At the MACE-MPA-0 (machine-learned potential) level, MgCu2-type BaRh2 shows a Voigt–Reuss–Hill shear modulus of 28.49 GPa, a Young's modulus E in the Hill approximation of 77.41 GPa, an elastic stiffness coefficient c11 of 120.8 GPa, an elastic stiffness coefficient c12 of 76.26 GPa, an elastic stiffness coefficient c44 of 33.60 GPa and a Poisson's ratio νH in the Hill approximation of 0.358.
At the MACE-MPA-0 (machine-learned potential) level, ScInSi2O7 [C2/c, monoclinic] shows a Voigt–Reuss–Hill shear modulus of 65.21 GPa, a Young's modulus E in the Hill approximation of 170.8 GPa, a maximum zone-centre vibrational frequency of the computational cell of 1090 cm⁻¹, a relative energy vs. C2 ordering of -2.491 meV atom⁻¹, a Poisson's ratio νH in the Hill approximation of 0.310 and a vL (polycrystal) of 7.626 km s⁻¹.
According to WC, face-centered cubic Cu (remark: doubtful) has a Voigt–Reuss–Hill shear modulus of 58.61 GPa, a Young's modulus E in the Hill approximation of 158.6 GPa, an elastic stiffness coefficient c11 of 219.6 GPa, an elastic stiffness coefficient c12 of 159.0 GPa, an elastic stiffness coefficient c44 of 90.97 GPa and a Poisson's ratio νH in the Hill approximation of 0.352. Experiment gives Cu (Fm-3m) a shear modulus of 46 GPa (99.90% pure), a Young's modulus of 125 GPa (fcc), a C11 of 168.4 GPa (cubic, single crystal, 298 K), a C12 of 121.4 GPa (single crystal, 300 K), a C44 of 75.4 GPa (at room temperature, by averaging published measurements, on single crystals) and a Poisson's ratio of 0.35 (annealed).
At the DFT (PBEsol) level, ordered In0.5Ga0.25Al0.25Sb [Pmm2, orthorhombic] shows a Voigt–Reuss–Hill shear modulus of 23.96 GPa, a Young's modulus E in the Hill approximation of 61.34 GPa, a Poisson's ratio νH in the Hill approximation of 0.280, a theoretical Vickers hardness (Hv, empirical model) of 3.618 GPa, a vL (polycrystal) of 3.836 km s⁻¹ and a transverse wave speed cT in a polycrystalline solid of 2.120 km s⁻¹.
At the GFN1-xTB (tight binding) level, CSi7 [I-42m, tetragonal] shows a Voigt–Reuss–Hill shear modulus of 56.44 GPa, a Young's modulus E in the Hill approximation of 144.2 GPa, an elastic stiffness coefficient c11 of 161.2 GPa, an elastic stiffness coefficient c12 of 81.64 GPa and an elastic stiffness coefficient c13 of 82.55 GPa.
According to PET-MAD-S 1.6 (machine-learned potential), B4 MgO has a Voigt–Reuss–Hill shear modulus of 43.99 GPa, a Young's modulus E in the Hill approximation of 117.0 GPa, an elastic stiffness coefficient c11 of 196.3 GPa, an elastic stiffness coefficient c12 of 100.8 GPa, an elastic stiffness coefficient c13 of 97.53 GPa and an elastic stiffness coefficient c33 of 109.9 GPa. Experimentally, MgO (Fm-3m) has a shear modulus of 128 GPa and a Young's modulus of 305 GPa (polycrystal, fully dense).
At the MACE-MPA-0 (machine-learned potential) level, CsCl-type TiCo shows a Voigt–Reuss–Hill shear modulus of 41.60 GPa, a Young's modulus E in the Hill approximation of 115.0 GPa, an elastic stiffness coefficient c11 of 199.3 GPa, an elastic stiffness coefficient c12 of 144.3 GPa and an elastic stiffness coefficient c44 of 54.88 GPa. Measurements on TiCo (Pm-3m) find a shear modulus of 54 GPa, a Young's modulus of 143 GPa, a C11 of 203 GPa (rectangular parallelepiped resonance), a C12 of 129 GPa (rectangular parallelepiped resonance) and a C44 of 68 GPa (rectangular parallelepiped resonance).
At the DFT (PBE) level, K3RbF4 [Cmmm] shows a Voigt–Reuss–Hill shear modulus of 15.60 GPa and a Young's modulus E in the Hill approximation of 39.47 GPa.
At the DFT (r2SCAN) level, CsMgF3 [Pm-3m] shows a Voigt–Reuss–Hill shear modulus of 43.65 GPa, a Young's modulus E in the Hill approximation of 109.6 GPa, an elastic stiffness coefficient c11 of 114.4 GPa, an elastic stiffness coefficient c12 of 54.77 GPa and an elastic stiffness coefficient c44 of 56.37 GPa.
According to PET-OMat-S (machine-learned potential), CdCrTe2 [Cm, monoclinic] (remark: not the ground state; doubtful) has a Voigt–Reuss–Hill shear modulus of 8.11 GPa, a Young's modulus E in the Hill approximation of 22.71 GPa, a maximum zone-centre vibrational frequency of the computational cell of 194.6 cm⁻¹, a Poisson's ratio νH in the Hill approximation of 0.401, a vL (polycrystal) of 3.050 km s⁻¹ and a transverse wave speed cT in a polycrystalline solid of 1.242 km s⁻¹.
According to PET-OMat-S (machine-learned potential), Ce2Co2AlAs [P4mm, tetragonal] has a Voigt–Reuss–Hill shear modulus of 18.62 GPa, a Young's modulus E in the Hill approximation of 50.43 GPa, an elastic stiffness coefficient c11 of 103.4 GPa, an elastic stiffness coefficient c12 of 39.81 GPa, an elastic stiffness coefficient c13 of 35.45 GPa and an elastic stiffness coefficient c33 of 92.08 GPa.
According to DFT (PBE), SrHfO3 [Pm-3m, cubic] (same cell size and shape as SrMoO3) has a Voigt–Reuss–Hill shear modulus of 127.9 GPa, a Young's modulus E in the Hill approximation of 330.6 GPa, an elastic stiffness coefficient c12 of 117.8 GPa, an elastic stiffness coefficient c44 of 87.10 GPa and a transverse wave speed cT in a polycrystalline solid of 3.954 km s⁻¹. Experimentally, unstrained SrHfO3 (orthorhombic perovskite, Pnma) has a shear modulus of 87.9 GPa (ceramic, 298 K, 91% dense, ultrasonic pulse-echo) and a transverse speed of sound of 3531 m/s (ceramic, 298 K, 91% dense, ultrasonic pulse-echo). Experimentally, unstrained SrHfO3 (perovskite, Pnma) has a Young's modulus of 194 GPa.